CuZnS2 (P-6m2) / DFT-LDA / electronic DOS in a window of about ±0.4 eV centered on the Fermi energy: 0.530 states/eV per atom
FeCl$_{2}$ (R$\bar{3}$m, no. 166) / GGA-PBE / electronic DOS in a window of about ±0.2 eV centered on the Fermi energy: 0.760 states/eV per atom / average v$_{F}$: 1.638 10⁵ m/s / electron spin polarization in an energy window around E$_{F}$: -100 % / max. atomic spin moment m$_{s}$: 3.546 μ_B; vs observed: ordered moment 4.5 μB (rhombohedral, for Fe, neutron diffraction)
SiGe (R$\bar{3}$m, no. 166), on the lattice of SiSn / r²SCAN / mean nearest-neighbour distance: 2.588 Å / average Ge-site bond length (4 nearest neighbors): 2.616 Å
CdPbH3F3 (Pmmm, no. 47) / GGA-PBEsol / electronic DOS in a window of about ±0.2 eV centered on the Fermi energy: 0.175 states/eV per atom
Zr$_{3}$HfSe$_{8}$ (P$\bar{3}$m1, no. 164), -0.8% biaxial strain in the (0001) plane / PET-OMat-S+D3(BJ) (machine-learned potential) / mean atomic volume: 24.1 Å³/atom
Fe4Pt (R-3m) / GGA-PBE / ρ: 10.90 g cm⁻³ / mean nearest-neighbour distance: 2.484 Å / cell length a: 4.155 Å / cell parameter along the c axis: 12.79 Å / average Pt-site bond length (8 nearest neighbors): 2.577 Å
1T-SnS$_{2}$, +0.8% biaxial strain in the (0001) plane / PBEsol+D3 / mean atomic volume: 21.9 Å³/atom
rock-salt LiBr (Fm-3m) / GW (G0W0@PBE) / calculated smallest direct gap: 7.382 eV; vs observed: band gap 7.6 eV (rock salt, mostly low-temperature values)
AlGaCo$_{2}$ (P4/mmm, no. 123) / GGA-PBE / electronic DOS in a window of about ±0.2 eV centered on the Fermi energy: 0.532 states/eV per atom / average v$_{F}$: 2.538 10⁵ m/s
AgCuCl2 (R-3m) / GGA-PBEsol / mean atomic volume: 17.8 Å³/atom
BiNaS$_{2}$ (R$\bar{3}$m, no. 166), -1.5% biaxial strain in the (0001) plane, other dimensions held / PBE+D3(BJ) / calculated band gap: 1.55 eV; vs observed: BiNaS2 (alloy, Fm-3m): band gap 1.4 eV (nanostructure, optical absorption)
Hf4TiC5 (Immm) / GGA-PBEsol / electronic DOS in a window of about ±0.2 eV centered on the Fermi energy: 0.142 states/eV per atom